1. scheelite WCaO<sub>4</sub>: r²SCAN length of lattice vector a 5.242 Å, lattice constant c 11.34 Å, ρ<sub>calc</sub> 6.136 g/cm^3, mean nearest-neighbor separation 1.897 Å, smallest first-neighbour distance of calcium 2.438 Å, first-shell Ca bond distance (max.) 2.468 Å; vs measured: a = 5.25, c = 11.4 Å (scheelite), density = 6.1 g/cm³ (scheelite, synthetic)
2. ordered In<sub>0.25</sub>Al<sub>0.75</sub>Sb (space group P-43m): r²SCAN length of lattice vector a 6.272 Å, ρ<sub>calc</sub> 4.595 g/cm^3, mean nearest-neighbor separation 2.702 Å, smallest first-neighbour distance of indium 2.805 Å, first-shell In bond distance (max.) 2.805 Å
3. rock-salt SrO (space group Fm-3m), -2.4% axial strain in the [111] direction: r²SCAN length of lattice vector a 5.141 Å, ρ<sub>calc</sub> 5.068 g/cm^3, mean nearest-neighbor separation 2.571 Å, smallest first-neighbour distance of oxygen 2.571 Å, first-shell O bond distance (max.) 2.571 Å, mean ε<sub>trans</sub> 0.640 %; vs measured: unstrained SrO (Fm-3m): a = 5.16 Å (powder, X-ray diffraction), density = 4.9 g/cm³
4. InSbS (space group C2/m): r2SCAN+D3(BJ) length of lattice vector a 12.24 Å, length of lattice vector b 3.985 Å, lattice constant c 7.890 Å, ρ<sub>calc</sub> 5.029 g/cm^3, mean nearest-neighbor separation 2.624 Å, average distance from Sb to its 3 nearest neighbors 2.837 Å
5. Mo<sub>7</sub>Ti (space group P4/mmm), -1% equibiaxial strain in (001): r²SCAN length of lattice vector a 4.404 Å, lattice constant c 6.352 Å, ρ<sub>calc</sub> 9.699 g/cm^3, mean nearest-neighbor separation 2.712 Å, smallest first-neighbour distance of molybdenum 2.710 Å, first-shell Mo bond distance (max.) 2.720 Å
6. ordered GaP<sub>0.6</sub>As<sub>0.4</sub> (space group Cm), under an applied pressure of 2 GPa: GGA-PBEsol length of lattice vector a 12.85 Å, length of lattice vector b 3.876 Å, lattice constant c 9.490 Å, ρ<sub>calc</sub> 4.774 g/cm^3, mean nearest-neighbor separation 2.353 Å
7. wolframite-type MoZnO<sub>4</sub>: GGA-PBEsol length of lattice vector a 4.664 Å, length of lattice vector b 5.723 Å, lattice constant c 4.863 Å, ρ<sub>calc</sub> 5.766 g/cm^3, mean nearest-neighbor separation 1.854 Å, ∠(a, c) of the conventional cell 90.17 degrees; vs measured: a = 4.698, b = 5.738, c = 4.896 Å (single crystal, 293 K, single-crystal X-ray diffraction, on the paper's own axes); MoZnO4 (P-1): density = 4.34 g/cm³
8. PtSn<sub>2</sub>S<sub>3</sub>Se<sub>3</sub> (space group Cm), +1% equibiaxial strain in (001): r2SCAN+rVV10 length of lattice vector a 19.31 Å, length of lattice vector b 3.740 Å, lattice constant c 5.828 Å, ρ<sub>calc</sub> 6.043 g/cm^3, mean nearest-neighbor separation 2.529 Å, smallest first-neighbour distance of tin 2.579 Å
9. HfMgSiO<sub>5</sub> (space group Cc), under an applied pressure of 4 GPa: r²SCAN length of lattice vector a 6.889 Å, length of lattice vector b 8.243 Å, lattice constant c 7.255 Å, ρ<sub>calc</sub> 5.475 g/cm^3, mean nearest-neighbor separation 1.753 Å, smallest first-neighbour distance of magnesium 1.947 Å
10. MgCN2 (space group P63/mmc): r²SCAN length of lattice vector a 3.262 Å, lattice constant c 9.421 Å, ρ<sub>calc</sub> 2.460 g/cm^3, mean nearest-neighbor separation 1.467 Å, shortest interatomic distance involving Mg 2.198 Å
11. alpha-CO, under an applied pressure of 0.5 GPa: HSE06+D3 (remark: doubtful: two programs disagree under rVV10) length of lattice vector a 5.422 Å, ΔV/V -9.489 %; vs measured: CO (cubic, molecular centres on fcc lattice, P213): a = 5.63 Å (below 62 K)
12. NaLiAg2HfS4 (space group P-42m), -2% biaxial strain in the (001) plane: r²SCAN length of lattice vector a 5.926 Å, lattice constant c 6.189 Å, ρ<sub>calc</sub> 4.221 g/cm^3, mean nearest-neighbor separation 2.491 Å, smallest first-neighbour distance of hafnium 2.394 Å, first-shell Hf bond distance (max.) 2.394 Å
13. TiHfGe (space group I4/mmm): r²SCAN length of lattice vector a 3.782 Å, lattice constant c 14.79 Å, ρ<sub>calc</sub> 9.390 g/cm^3, mean nearest-neighbor separation 2.717 Å
14. LaNi2As2 (space group I4/mmm), -1.5% biaxial strain in the (001) plane: r²SCAN length of lattice vector a 4.052 Å, lattice constant c 10.55 Å, ρ<sub>calc</sub> 7.786 g/cm^3, mean nearest-neighbor separation 2.519 Å, smallest first-neighbour distance of nickel 2.345 Å, first-shell Ni bond distance (max.) 2.345 Å; vs measured: unstrained LaNi2As2 (tetragonal ThCr2Si2-type, I4/mmm): c = 9.93 Å (diffraction)
15. MgSb<sub>2</sub>F<sub>8</sub> (space group C2/m): r2SCAN+D3(BJ) length of lattice vector a 9.182 Å, length of lattice vector b 6.895 Å, lattice constant c 5.114 Å, ρ<sub>calc</sub> 4.502 g/cm^3, mean nearest-neighbor separation 1.990 Å, ∠(a, c) of the conventional cell 107.0 degrees
16. L12 Au<sub>3</sub>Pt: r²SCAN length of lattice vector a 4.075 Å, ρ<sub>calc</sub> 19.29 g/cm^3, mean nearest-neighbor separation 2.881 Å, average distance from Au to its 12 nearest neighbors 2.881 Å
17. Al<sub>3</sub>Ti<sub>2</sub>Hf<sub>2</sub> (space group P6/mmm): r²SCAN length of lattice vector a 5.248 Å, lattice constant c 5.154 Å, ρ<sub>calc</sub> 7.207 g/cm^3, mean nearest-neighbor separation 2.665 Å, average nearest-neighbor distance for titanium atoms 2.403 Å
18. chalcopyrite CuInS2 (space group I-42d), +1.5% biaxial strain in the (001) plane: r²SCAN length of lattice vector a 5.604 Å, lattice constant c 10.91 Å, ρ<sub>calc</sub> 4.700 g/cm^3, mean nearest-neighbor separation 2.364 Å, smallest first-neighbour distance of indium 2.498 Å, first-shell In bond distance (max.) 2.498 Å; vs measured: unstrained CuInS2 (chalcopyrite, I-42d): a = 5.528, c = 11.08 Å (298 K), density = 4.75 g/cm³
19. C<sub>2</sub>F<sub>6</sub>O<sub>3</sub> (space group P-1), under an applied pressure of 1.5 GPa: r2SCAN+D3(BJ) length of lattice vector a 4.576 Å, length of lattice vector b 7.127 Å, lattice constant c 7.538 Å, ρ<sub>calc</sub> 2.574 g/cm^3, mean nearest-neighbor separation 1.344 Å, smallest first-neighbour distance of oxygen 1.387 Å
20. Pd6Ge2S (space group P-62m): r²SCAN length of lattice vector a 6.871 Å, ρ<sub>calc</sub> 10.07 g/cm^3, mean nearest-neighbor separation 2.540 Å
21. BiRb<sub>2</sub>SbO<sub>4</sub> (space group C2), -3% axial strain in the [100] direction: r²SCAN length of lattice vector a 7.831 Å, length of lattice vector b 8.883 Å, lattice constant c 5.769 Å, ρ<sub>calc</sub> 5.583 g/cm^3, mean nearest-neighbor separation 2.227 Å, smallest first-neighbour distance of bismuth 2.083 Å
22. ordered ZnS<sub>0.75</sub>Se<sub>0.25</sub> (space group P3m1): r²SCAN length of lattice vector a 3.857 Å, lattice constant c 12.63 Å, ρ<sub>calc</sub> 4.455 g/cm^3, mean nearest-neighbor separation 2.347 Å
23. MnSn2 (space group I4/mcm): r²SCAN length of lattice vector a 6.794 Å, lattice constant c 5.599 Å, ρ<sub>calc</sub> 7.514 g/cm^3, mean nearest-neighbor separation 2.866 Å; vs measured: a = 6.66 Å (tI12)
24. PtPd<sub>4</sub> (space group Fmmm): GGA-PBEsol length of lattice vector a 3.890 Å, length of lattice vector b 3.886 Å, lattice constant c 19.35 Å, ρ<sub>calc</sub> 14.10 g/cm^3, mean nearest-neighbor separation 2.740 Å, average distance from Pt to its 12 nearest neighbors 2.747 Å
25. SnAlPd (space group F-43m): r²SCAN length of lattice vector a 6.161 Å, ρ<sub>calc</sub> 7.160 g/cm^3, mean nearest-neighbor separation 2.668 Å
26. Cd<sub>6</sub>S<sub>3</sub>Se<sub>2</sub>Te (space group P3m1): r²SCAN length of lattice vector a 4.299 Å, lattice constant c 21.03 Å, ρ<sub>calc</sub> 5.209 g/cm^3, mean nearest-neighbor separation 2.598 Å
27. In (space group I4/mmm): r²SCAN (remark: doubtful: the k-mesh, or the interpolation on it, may be too coarse) length of lattice vector a 3.209 Å, lattice constant c 5.102 Å, mean nearest-neighbor separation 3.209 Å; vs measured: a = 3.253, c = 4.946 Å (tetragonal)
28. ordered Ge<sub>0.75</sub>Si<sub>0.25</sub> (space group P-4m2), under an applied pressure of 4 GPa: GGA-PBEsol length of lattice vector a 3.915 Å, lattice constant c 5.520 Å, ρ<sub>calc</sub> 4.827 g/cm^3, mean nearest-neighbor separation 2.386 Å, smallest first-neighbour distance of germanium 2.377 Å, first-shell Ge bond distance (max.) 2.414 Å
29. Pd<sub>2</sub>Ta<sub>3</sub> (space group I4/mmm): r²SCAN length of lattice vector a 3.276 Å, lattice constant c 15.56 Å, ρ<sub>calc</sub> 15.03 g/cm^3, mean nearest-neighbor separation 2.742 Å, average distance from Ta to its 14 nearest neighbors 2.991 Å
30. Fr2PdH6 (space group Fm-3m), at 3 GPa: r²SCAN length of lattice vector a 8.694 Å, ρ<sub>calc</sub> 5.645 g/cm^3, mean nearest-neighbor separation 1.957 Å, smallest first-neighbour distance of hydrogen 1.623 Å, first-shell H bond distance (max.) 1.623 Å, ΔV/V -14.90 %
31. CuSrO<sub>2</sub> (space group Cmcm): r²SCAN length of lattice vector a 3.597 Å, length of lattice vector b 16.12 Å, lattice constant c 3.931 Å, ρ<sub>calc</sub> 5.336 g/cm^3, mean nearest-neighbor separation 2.035 Å, smallest first-neighbour distance of oxygen 1.884 Å; vs measured: a = 3.57, b = 16.32, c = 3.91 Å (300 K, on the paper's own axes), density = 5.32 g/cm³ (single crystal, X-ray density)
32. AuAgRh<sub>2</sub>Hf<sub>8</sub> (space group I4/mmm), -2% equibiaxial strain in (110): r²SCAN length of lattice vector a 4.575 Å, lattice constant c 21.95 Å, ρ<sub>calc</sub> 14.03 g/cm^3, mean nearest-neighbor separation 2.878 Å, smallest first-neighbour distance of silver 2.953 Å, first-shell Ag bond distance (max.) 3.299 Å